| compound | symmetry | system | functional | remark | result | measured |
|---|---|---|---|---|---|---|
| HfSi5N8 | I-4, no. 82 | with the lattice vectors of HfGe5N8 | LAK | - | calculated electronic band gap 3.17 eV | - |
| Mn3InC | Pm-3m, no. 221 | alternating spin-up and spin-down (111) planes | r²SCAN | - | electronic density of states near the Fermi level (within about 0.4 eV) 0.810 states/eV per atom; maximum spin magnetic moment on a single atom 2.771 μ_B | - |
| MgFeO3 | R-3, no. 148 | - | PBE | - | electronic density of states near the Fermi level (within about 0.2 eV) 0.594 states/eV per atom; near-E_F spin polarization -100 %; maximum spin magnetic moment on a single atom 1.701 μ_B | - |
| TaNbO5 | Pmm2, no. 25 | - | SevenNet-l3i5+D3(BJ) (machine-learned potential) | - | V/N 12.7 A^3/atom | - |
| CrW2CN2 | Amm2, no. 38 | [100] axis strained uniaxially by +1% | PBE | - | V/N 9.7 A^3/atom | - |
| Fe2MnNiB4 | Pm, no. 6 | - | PBE | doubtful: it includes the strain energy of another functional's geometry | heat of formation -0.36 eV atom⁻¹ | - |
| LiYSe2 | R-3m, no. 166 | - | HSE06 | - | calculated electronic band gap 2.23 eV | - |
| Sr2FeNiO6 | P4/mmm | +3.38% shear strain between [001] and [100] | rSCAN | - | electronic density of states near the Fermi level (within about 0.2 eV) 0.358 states/eV per atom; maximum spin magnetic moment on a single atom 3.193 μ_B | - |
| In2GaAl2P5 | R3m | +1.2% uniaxial strain along [1-100] | r²SCAN | without LO-TO splitting | ω_max(Γ) 459 1/cm | - |
| Pt5HgP | P4/mmm, no. 123 | (001)-plane biaxial strain: +1.2% | SevenNet-l3i5 (machine-learned potential) | - | V/N 16.5 A^3/atom | - |
| anatase TiO2 | - | - | PBEsol | - | directionally averaged hole effective mass (harmonic mean) 1.408 m₀ | hole mass = 0.8 m_e (anatase, 298 K) |
| cubic perovskite BaTiO3 | - | (001)-plane biaxial strain: +2.4% | PBEsol | - | calculated smallest valence-to-conduction band gap at the same k-point 1.767 eV | unstrained BaTiO3 (Pm-3m): band gap = 3.41 eV (thermal gap from high-temperature equilibrium conductivity (above 600 C), conductivity minimum vs PO2) |
| NbWS3Te | P3m1, no. 156 | (0001)-plane biaxial strain: -0.8% | PBE+D3(BJ) | - | V/N 19.1 A^3/atom | - |
| CrSb2 | Pnn2, no. 34 | [010] axis strained uniaxially by -3.6% | PBE | - | net magnetic moment μ 0.00 μB per atom | unstrained CrSb2 (I4/mcm): saturation moment per atom = 0.4 μB (saturation moment) |
| BaCoSO | Cmcm | +1% biaxial strain in the (100) plane | PBE | - | maximum distance from Ba to its first-shell neighbors 3.312 Å; lattice strain perpendicular to the (100) planes -0.657 % | - |
| Sr2LaNiO5 | Cmc21, no. 36 | - | PBE+U | - | net magnetic moment μ 0.00 μB per atom | - |
| Y2RhZn | P4/mmm, no. 123 | - | PBE | without LO-TO splitting | ω_max(Γ) 178 1/cm | - |
| Ta2NbCN2 | Pm | on the lattice of Ta2VCN2 | r²SCAN | - | electronic density of states near the Fermi level (within about 0.2 eV) 0.208 states/eV per atom | - |
| Ba2ZrSnO6 | P4/mmm, no. 123 | [001] axis strained uniaxially by -1% | PET-OMat-S (machine-learned potential) | - | energy relative to the unstrained structure 1.143 meV atom⁻¹; σ_uniaxial (tensile > 0) -2.459 GPa | - |
| Ru3RhAl4 | P4/mmm, no. 123 | 50% unlike-species pairs, P4/mmm ordering | rVV10 | doubtful | electronic density of states near the Fermi level (within about 0.4 eV) 0.616 states/eV per atom | - |
| Ti2PdZn | P4/mmm, no. 123 | (001)-plane biaxial strain: -1% | PBEsol | - | electronic density of states near the Fermi level (within about 0.2 eV) 1.036 states/eV per atom; Fermi-surface average of v_F 2.624 10⁵ m/s; energy relative to the unstrained structure 0.929 meV atom⁻¹; avg. in-plane stress (+ = tension) -1.044 GPa | - |
| ZrTiO4 | C2/m, no. 12 | (001)-plane biaxial strain: -1% | PBEsol | doubtful | directionally averaged hole effective mass (harmonic mean) 2.015 m₀ | - |
| chalcopyrite MgSiP2 | - | (001)-plane biaxial strain: -1.5% | PBE | - | lattice parameter a 5.660 Å; c 10.47 Å; ρ 2.263 g/cm^3; mean NN distance 2.330 Å; minimum first-shell distance around Si 2.262 Å; maximum distance from Si to its first-shell neighbors 2.262 Å | unstrained MgSiP2 (I-42d): a = 5.72, c = 10.11 Å; unstrained MgSiP2 (chalcopyrite, I-42d): density = 2.3 g/cm³ (298 K, X-ray) |
| ZrHfSi2 | Pmmn, no. 59 | - | PBEsol | - | electronic density of states near the Fermi level (within about 0.2 eV) 0.424 states/eV per atom | - |
| rutile SnO2 | P42/mnm, no. 136 | [001] axis strained uniaxially by -0.75% | revPBE | - | energy relative to the unstrained structure 0.618 meV atom⁻¹; σ_uniaxial (tensile > 0) -1.994 GPa | - |
| AlB2As3 | P3m1, no. 156 | - | rVV10 | - | calculated electronic band gap 0.00 eV | - |
| PrBi2O4I | P4/mmm, no. 123 | [100] axis strained uniaxially by -1% | SevenNet-l3i5 (machine-learned potential) | - | energy relative to the unstrained structure 0.652 meV atom⁻¹; σ_uniaxial (tensile > 0) -1.047 GPa | - |
| Mn2ZnS3 | Immm | +4.5% uniaxial strain along [001] | PBEsol | not the ground state | lattice parameter a 3.468 Å; unit-cell parameter b 4.930 Å; c 11.15 Å; ρ 4.728 g/cm^3; mean NN distance 2.465 Å; minimum first-shell distance around S 2.465 Å | - |
| SrGa2P2 | P63/mmc, no. 194 | - | PET-OMAD-S (machine-learned potential) | - | G_H 45.11 GPa; VRH Young's modulus 108.0 GPa; elastic stiffness constant C11 120.3 GPa; elastic stiffness constant C12 32.48 GPa; elastic stiffness constant C13 26.64 GPa; elastic stiffness constant C33 121.8 GPa | - |
| BaTiPt4 | F-43m | - | PET-OMat-S (machine-learned potential) | without LO-TO splitting | ω_max(Γ) 205 1/cm | - |
| LiBiV2O7 | C2 | +0.8% uniaxial strain along [001] | PBEsol | - | maximum distance from Bi to its first-shell neighbors 2.463 Å; average strain perpendicular to the loading direction -0.287 % | - |
| TaNb3Se8 | P2/m, no. 10 | (100)-plane biaxial strain: +1% | SevenNet-l3i5 (machine-learned potential) | - | energy relative to the unstrained structure 1.699 meV atom⁻¹; avg. in-plane stress (+ = tension) 1.188 GPa | - |